First-principles data

Formula & Space group & System & Functional & Result \\
\hline
LiLaAl & Imma & - & r²SCAN & density 4.06 g/cm³; energy above competing phases 50 meV/atom; cohesive energy 3.29 eV/atom; states at Fermi level 0.59 per eV per atom \\
Fe$_{11}$Pt$_5$ & #123 & (1 0 0) surface & r²SCAN & surface energy 2.24 J/m2 \\
orthorhombic SrHfO$_3$ & #62 & - & PBEsol ΔSCF, scaled to measurement & estimated energy of Ce³⁺'s lowest 4f-5d absorption 4.18 eV \\
ScCoGe & #62 & - & r²SCAN & root-mean-square Fermi velocity 2.08 10⁵ m/s; plasma frequency along a 1.39 eV; plasma frequency along b 1.55 eV; plasma frequency along c 1.46 eV \\
Zn$_2$FeCr$_3$O$_8$ & #166 & (0001) surface & r²SCAN & adsorption energy of whole NH3 in r2SCAN -1.39 eV \\
RuGa$_{15}$Bi$_8$P$_8$ & #1 & (0 2 1) surface & r²SCAN & surface energy 0.59 J/m2 \\
MgGa2SiN4 & I-42m & - & PBEsol & volume 11.0 Å³/atom \\
chalcopyrite BeGeAs$_2$ & - & - & HSE06 & volume 19.7 Å³/atom \\